OTi6 (P-31m) (+3.6% uniaxial strain along [0001]) was studied in DFT-PBEsol, where its volume equals 15.1 Å³ per atom. Experiment gives unstrained OTi6 (P-31m) a volume of 15.43 Å³/atom (diffraction).

Within DFT-r2SCAN, Li2MgSnTe4 (I-4) is found to have a volume of 33.0 Å³ per atom.

Within HSE06+D3(BJ), MoSTe (Cm) (-1.5% uniaxial strain along [010]) is found to have a volume of 19.9 Å³ per atom.

Br2I4MgTh (C2/m) was studied in r²SCAN+D3(BJ), where its volume equals 40.6 Å³ per atom.